Calculated properties

## orthorhombic GeSi3 (Imm2)
GGA-PBE results
remark: without LO-TO splitting
highest optical phonon frequency at Γ: 488 cm⁻¹
observed: Si0.75Ge0.25 (diamond-type random alloy, Fd-3m): highest zone-centre phonon 502 cm⁻¹ (film, 300 K, Raman scattering)

## orthorhombic K2NiInF7 (Ima2)
r2SCAN meta-GGA results
total magnetic moment per atom: 0.00 μB per atom